Computed values

r2SCAN meta-GGA predicts that BaBi2Al2O7 (barium bismuth aluminum oxide) in R32, rhombohedral (-2% axial strain in the [0001] direction) has an energy relative to the unstrained cell of 1.885 meV/atom and a uniaxial stress, positive in tension of -1.489 GPa.
LDA+U+SOC gives CdGd3O in R-3m a density of states within about 0.4 eV of the Fermi level of 0.627 states/eV per atom, a largest spin moment on one atom of 6.944 μB and a largest orbital moment on one atom, in size of 0.001 μB.
DFT (PBEsol) predicts that MnCoPd2Pt8 intermetallic in I4mm, tetragonal has a density of states within about 0.4 eV of the Fermi level of 1.333 states/eV per atom, a spin polarisation near the Fermi level of 0.43 % and a largest spin moment on one atom of 3.338 μB.
r2SCAN meta-GGA predicts that YIn2Ga2As5 (yttrium indium gallium arsenide) in Immm, orthorhombic has a formation energy of -0.35 eV/atom.
DFT (PBEsol) predicts that Hf3Zr3GaBi2 intermetallic in P-62m, hexagonal (biaxially strained by +1.5% in the (11-20) plane) has a density of states within about 0.2 eV of the Fermi level of 0.379 states/eV per atom, an energy relative to the unstrained cell of 5.517 meV/atom and a mean in-plane stress, positive in tension of 2.717 GPa.
r2SCAN meta-GGA gives Pb2TcO4 (lead technetium oxide) in I4/mmm, tetragonal a volume of 14.1 Å³/atom.
PBEsol+DMFT gives RuCo5Cu2 intermetallic in Immm, orthorhombic (strained +1.5% in shear between [001] and [100]) a largest lasting moment of a d shell in the paramagnet of 0.982 μB, a largest instantaneous moment of a d shell of 1.676 μB and a mass enhancement of the quasiparticles of 2.513.
optB86b-vdW predicts that Co2NiSn in P4/mmm has a density of states within about 0.2 eV of the Fermi level of 1.348 states/eV per atom, a mean Fermi velocity of 1.493 10⁵ m/s, a spin polarisation near the Fermi level of -76.69 % and a largest spin moment on one atom of 1.007 μB.
DFT (PBEsol) predicts that Se3Sn5Te4Zn2 in Imm2, orthorhombic has a density of states within about 0.4 eV of the Fermi level of 0.238 states/eV per atom.
r2SCAN meta-GGA predicts that ScBiO4 (scandium bismuth oxide) in Cmmm, orthorhombic (at a pressure of 4 GPa) has an electron effective mass of 0.26 m_e.
r2SCAN meta-GGA gives ZnBi2O6 (zinc bismuth oxide) in C2, monoclinic a density of states within about 0.2 eV of the Fermi level of 0.179 states/eV per atom.
r2SCAN meta-GGA gives ordered Hf0.5Ti0.5Se2 in C2/c, monoclinic (remark: doubtful: it includes the strain energy of another functional's geometry) a formation energy of -1.41 eV/atom.
Stillinger-Weber (force field) gives Cd2HgZnS4 (cadmium mercury zinc sulfide) in Pm, monoclinic (biaxially strained by -1.5% in the (001) plane) a volume of 23.2 Å³/atom.
DFT (PBEsol) predicts that Pb6SSe4Te in P3m1, trigonal (biaxially strained by +2.4% in the (0001) plane) has a volume of 29.3 Å³/atom.
HSE03 gives Ta3Ru intermetallic in Pm-3n, cubic a density of states within about 0.2 eV of the Fermi level of 0.532 states/eV per atom.
HSE06 hybrid DFT gives Mg2SnZnO4 (magnesium tin zinc oxide) in P2/m, monoclinic (at a pressure of 4 GPa) an electron effective mass of 0.42 m_e.
PBEsol+DMFT predicts that PdSn4 intermetallic in Ccce, orthorhombic (biaxially strained by +1% in the (001) plane) has a largest lasting moment of a d shell in the paramagnet of 0.000 μB, a largest instantaneous moment of a d shell of 0.726 μB and a mass enhancement of the quasiparticles of 1.003.
DFT (PBEsol) predicts that VCoNiSi3 (vanadium cobalt nickel silicide) in R3m, rhombohedral (+2.25% axial strain in the [1-100] direction) has an energy relative to the unstrained cell of 5.367 meV/atom and a uniaxial stress, positive in tension of 5.882 GPa.
RPA@PBEsol predicts that Fe2NS3 in Cc, monoclinic (remark: doubtful: it includes the strain energy of another functional's geometry) has an energy relative to the Pm order of -33.26 meV/atom.
PET-OMat-S (machine-learned potential) gives AlRhCu2Ni2 intermetallic in Imm2, orthorhombic a volume of 12.4 Å³/atom.
MACE-MPA-0 (machine-learned potential) predicts that Mo4NbN4 in I4/m has a lowest optical phonon at the zone centre (negative if imaginary) of 70.05 cm⁻¹.
r2SCAN meta-GGA gives PbCa3O4 (lead calcium oxide) in Pm-3m, cubic an elastic constant C44 of 58.55 GPa, a Poisson's ratio (Hill average) of 0.258, a longitudinal speed of sound in a polycrystal of 6.045 km/s, a transverse speed of sound in a polycrystal of 3.453 km/s and an elastic Debye temperature of 462.9 K.
SOGGA11 gives Pd9Ni2Se (palladium nickel selenide) in P4/mmm, tetragonal (remark: doubtful) a magnetic moment of 0.25 μB/atom.
BEEF-vdW gives Nb3SnS6 in P6322 a formation energy of -1.09 eV/atom.
r2SCAN meta-GGA predicts that ZnRhSi2 (zinc rhodium silicide) in P4/nmm, tetragonal (+3% axial strain in the [010] direction) has a volume of 14.6 Å³/atom.
HSE06 hybrid DFT gives V2GaGe (vanadium gallium germanide) in P63/mmc, hexagonal a formation energy of 0.05 eV/atom.
DFT (PBEsol) predicts that Sr3CaO4 in Cmmm has a formation energy of -2.87 eV/atom.
MACE-MPA-0 (machine-learned potential) gives Ca2Pt2Zn intermetallic in Immm, orthorhombic a volume of 21.4 Å³/atom.
MACE-MPA-0 (machine-learned potential) predicts that Mg2PbZnS4 (magnesium lead zinc sulfide) in P3m1, trigonal has an elastic constant C11 of 68.07 GPa, an elastic constant C12 of 36.23 GPa, an elastic constant C13 of 29.30 GPa, an elastic constant C33 of 86.76 GPa and an elastic constant C44 of -23.61 GPa.
r2SCAN meta-GGA predicts that CrO8SiY2 in I-4, tetragonal (at a pressure of 6 GPa) has a computed band gap of 0.94 eV.
PET-MAD-S 1.6 (machine-learned potential) gives ordered Si0.5Ge0.5 in P-6m2, hexagonal (biaxially strained by +0.75% in the (10-10) plane) (remark: without LO-TO splitting) a highest zone-center phonon of 458 cm-1. Experiment gives Si0.5Ge0.5 (diamond-type random alloy, Fd-3m) a highest zone-centre phonon of 490 cm⁻¹ (film, 300 K, Raman scattering).
HISS predicts that Ta2WMo6 intermetallic in C2/m, monoclinic (+2% axial strain in the [001] direction) has a density of states within about 0.2 eV of the Fermi level of 0.358 states/eV per atom, an energy relative to the unstrained cell of 5.784 meV/atom and a uniaxial stress, positive in tension of 6.010 GPa.